Crystal & Space group & System & Theory & Average volume per atom [Å³ per atom] & measured \\
\hline
monoclinic Ga$_{3}$B$_{3}$N$_{5}$As & Cm & - & PBEsol & 11 & - \\
monoclinic AlIn$_{2}$SbAs$_{2}$ & Cm & - & TPSS & 29 & - \\
B2 RuSi & - & - & SevenNet-l3i5 (machine-learned potential) & 13 & - \\
PtCuAl4 & P4/mmm & - & PBEsol & 17 & - \\
ZrTa2W3C6 & Cm & +0.8% uniaxial strain along [010] & PBE & 11 & - \\
rock-salt TaC & Fm$\bar{3}$m & - & PBEsol & 11 & volume = 11.04 Å³/atom (diffraction) \\
NaLiNb2O6 & R3 & - & PET-OMat-S (machine-learned potential) & 13 & - \\
hexagonal InBN$_{2}$ & P$\bar{6}$m2 & - & rev-vdW-DF2 & 15 & - \\
hexagonal ZrCo$_{6}$Ge$_{6}$ (zirconium cobalt germanide) & P6/mmm & -1.5% biaxial strain in the (0001) plane & PBE & 13 & unstrained ZrCo6Ge6 (P6/mmm): volume = 13.32 Å³/atom (diffraction) \\
rhombohedral YGaO$_{3}$ (yttrium gallium oxide) & R32 & - & SevenNet-l3i5+D3(BJ) (machine-learned potential) & 12 & - \\
orthorhombic intermetallic TiTaWAl$_{9}$ & Fmm2 & - & RPBE & 16 & - \\
rhombohedral Al$_{4}$In$_{3}$NAs$_{6}$ & R3m & - & PBEsol & 23 & - \\
trigonal Ga$_{3}$AlN$_{2}$P$_{2}$ & P3m1 & +1.6% biaxial strain in the (0001) plane & PET-OMat-S (machine-learned potential) & 16 & - \\
cubic CuAlCr$_{4}$S$_{8}$ (copper aluminum chromium sulfide) & F$\bar{4}$3m & +2% biaxial strain in the (111) plane & PBEsol & 17 & - \\
Fe2GaO4 & Imma & -0.5% biaxial strain in the (100) plane & MACE-MPA-0 (machine-learned potential) & 11 & - \\
orthorhombic Zn$_{3}$PAs & Cmme & at 16 GPa & PBEsol & 16 & - \\
1T-HfSe$_{2}$ & - & at 4 GPa & r2SCAN+D3(BJ) & 23 & - \\
beta-Ga$_{2}$O$_{3}$ & - & - & PET-OMat-S (machine-learned potential) & 11 & volume = 10.44 Å³/atom (273 K, diffraction) \\
tetragonal YIn$_{4}$N$_{5}$ (yttrium indium nitride) & I4/m & +1.5% biaxial strain in the (001) plane & GFN1-xTB (tight binding) & 8 & - \\
monoclinic As$_{2}$Se$_{3}$ & C2/m & - & PBE+D3(BJ) & 23 & volume = 23.13 Å³/atom (diffraction) \\
hexagonal ZrSeTe & P6$_{3}$mc & - & rev-vdW-DF2 & 29 & - \\
monoclinic RbNi$_{2}$F$_{6}$ (rubidium nickel fluoride) & C2/c & - & PBE+U & 15 & - \\
beta-MnO2 & P42/mnm & -0.5% biaxial strain in the (100) plane & PBEsol & 9 & unstrained MnO2 (P42/mnm): volume = 9.21 Å³/atom (diffraction) \\
rhombohedral BiSbSe$_{2}$Te & R3m & -1.2% biaxial strain in the (0001) plane & PET-OMAD-S+D3(BJ) (machine-learned potential) & 27 & - \\